Compound & Symmetry & Method & Computed band gap [eV] & expt. \\
\hline
BiLi$_3$S$_3$ & R3c & PW91 & 2.6 & - \\
AlGaO$_3$ & R3c & HSE06@PBE & 5.3 & AlGaO3 (alloy, R-3c): band gap 6.45 eV (film, XPS energy-loss onset) \\